[DFT-r2SCAN] ordered In0.5Al0.5Sb (#156), +0.75% uniaxial strain along [11-20]: lowest optical-branch frequency at the BZ center (negative for an imaginary mode) = 39.77 cm⁻¹
[DFT-PBE] ThCr2Si2-type PrCo2Si2, +1.6% biaxial strain in the (001) plane: lattice parameter along the a axis = 4.012 Å, mean nearest-neighbor separation = 2.469 Å, shortest Si–neighbor distance in the first coordination shell = 2.306 Å, maximum first-shell bond length around silicon = 2.306 Å
[WC] PtHg2 (#123), +3% uniaxial strain along [110]: density of electronic states g(E) within roughly 0.2 eV on either side of the Fermi level = 0.339 states/eV per atom
[SevenNet-0 (machine-learned potential)] Mg2SnGeO6 (R3): polycrystalline shear modulus in the Voigt-Reuss-Hill approximation = 71.61 GPa, modulus of elasticity (Hill average) = 185.2 GPa, elastic constant C11 = 285.5 GPa, elastic constant C12 = 125.3 GPa, elastic constant C13 = 80.72 GPa, elastic constant C33 = 220.1 GPa
[DFT (LDA)] ordered MoSe0.5Te1.5 (#156), +0.75% biaxial strain in the (0001) plane (remark: doubtful): conduction-band effective mass = 0.85 m_e
[DFT (LDA)] aluminum nitride: static dielectric constant = 8.5; vs experimental value: static permittivity 8.5 (2H)
[LAK] Pb3ZrSn2O9 (Cmmm), on the lattice of Pb3ZrTi2O9: directional harmonic mean hole mass ⟨1/mh*⟩⁻¹ = 0.587 m_e
[DFT-PBE] Cu2InAlS4 (#164): elastic constant C13 = 45.52 GPa, elastic constant C33 = 238.9 GPa, elastic constant C44 = 5.51 GPa, ν_VRH = 0.372
[DFT-PBE] Al4P3As (Amm2), +2% biaxial strain in the (001) plane, other dimensions held: static dielectric constant = 11.0
[DFT-PBEsol] ScGaO3 (#155), on the lattice of InGaO3: calculated bandgap energy = 3.32 eV
[PET-MAD-S 1.6 (machine-learned potential)] CdZnS2 (R3m): polycrystalline shear modulus in the Voigt-Reuss-Hill approximation = 21.77 GPa, modulus of elasticity (Hill average) = 58.73 GPa, elastic constant C11 = 96.38 GPa, elastic constant C12 = 46.49 GPa, elastic constant C13 = 45.35 GPa, elastic constant C33 = 118.6 GPa
[DFT (LDA)] Al7PAs5Sb (R3m): conduction-band effective mass = 0.35 m_e
[DFT-PBEsol] Rb2O6BrCl (#8): directional harmonic mean hole mass ⟨1/mh*⟩⁻¹ = 2.323 m_e
[PET-MAD-S 1.6 (machine-learned potential)] ScGaAl2N4 (P-42m), at 15 GPa: V/N = 10.8 Å³/atom
[PBE+D3(BJ)] ordered Cd0.75Zn0.25Se (#156), -1.5% biaxial strain in the (0001) plane: conduction-band effective mass = 0.07 m_e
[DFT-PBE] ordered Sc0.5In0.5N (#166): heat of formation = -0.81 eV per atom
[DFT-r2SCAN] CoFe (#35), +4.5% biaxial strain in the (010) plane: total magnetic moment per atom = 2.31 μ_B/atom; vs experimental value: unstrained CoFe (phase not stated): saturation moment per atom 2.4 μB (293 K)
[PET-MAD-S 1.6 (machine-learned potential)] ilmenite-type zinc metagermanate: lowest optical-branch frequency at the BZ center (negative for an imaginary mode) = 133.1 cm⁻¹
[DFT-PBEsol] In2GaAlO6 (#8), +2.25% shear strain between [100] and [010] (remark: doubtful: the differences between the cells may be largely numerical noise or rounding): conduction-band effective mass = 0.25 m_e
[DFT-PBE] indium antimonide: V/N = 36.1 Å³/atom; vs experimental value: volume 33.98 Å³/atom (diffraction)
[DFT-PBEsol] orthorhombic vanadium pentoxide (#59): Debye temperature ΘD from the average sound velocity = 426.2 K
[DFT-PBEsol] niobium nitride (#225): avg. Fermi velocity vF = 9.002 10⁵ m/s, polycrystalline shear modulus in the Voigt-Reuss-Hill approximation = 136.9 GPa, modulus of elasticity (Hill average) = 361.7 GPa, ΔE relative to P63/mmc = 151.2 meV per atom, ν_VRH = 0.321, isotropic aggregate VP = 7.830 km/s; vs experimental value: shear modulus 165 GPa (Voigt average of elastic constants measured by neutron scattering), Young's modulus 400 GPa (sound velocity), Poisson's ratio 0.26 (sound velocity); NbN (hexagonal epsilon-NbN, P63/mmc): longitudinal speed of sound 8.77 km/s (ceramic, 300 K, ultrasonic interferometry)
[PBE+D3(BJ)] WSSe (#187), -2.4% biaxial strain in the (0001) plane, other dimensions held (remark: without LO-TO splitting): maximum zone-center phonon frequency (no LO-TO splitting) = 441 cm⁻¹; vs experimental value: WSSe (Janus 2H-type monolayer, P3m1): highest zone-centre phonon 423 cm⁻¹ (monolayer, 10 K, Raman)
[DFT-r2SCAN] lead selenide, freestanding sheet, +0.5% uniaxial strain in its plane, at right angles to a shortest lattice vector: conduction-band effective mass = 0.14 m_e